DFT results

We ran PET-OMAD-S (machine-learned potential) on orthorhombic AgAuBa<sub>4</sub>O<sub>6</sub> in Cmcm (at 10 GPa) and found that its volume is 16 Å³ per atom. Experiment gives AgAuBa4O6 (Cmcm) at ambient pressure a volume of 18.22 Å³/atom (diffraction).

We ran DFT (PBEsol) on trigonal O<sub>9</sub>Sb<sub>2</sub>Sr<sub>3</sub>Zn in P-3m1 and found that its volume is 13 Å³ per atom.

We ran DFT (r2SCAN) on BeCu2PbS4 in I-42m and found that its volume is 19 Å³ per atom.

We ran SOGGA11 on rhombohedral disilver oxide in R-3m (+3.6% biaxial strain in the (0001) plane) and found that its volume is 16 Å³ per atom. In the lab, unstrained Ag2O (Pn-3m) shows a volume of 17.98 Å³/atom (diffraction).

When orthorhombic titanium monosilicide in Cmmm is calculated with DFT (PBEsol), the volume is 14 Å³ per atom.

We ran hybrid DFT (HSE06) on Ti9O17 in P-1 (+2% biaxial strain in the (010) plane) and found that its volume is 11 Å³ per atom. When unstrained Ti9O17 (P-1) is measured, the volume is 10.45 Å³/atom (diffraction).

When tetragonal AlRhTa<sub>4</sub> in I422 is calculated with DFT (PBEsol), the volume is 17 Å³ per atom.

We ran PET-OMat-S+D3(BJ) (machine-learned potential) on Bi4Se3Te3 in R3m and found that its volume is 31 Å³ per atom.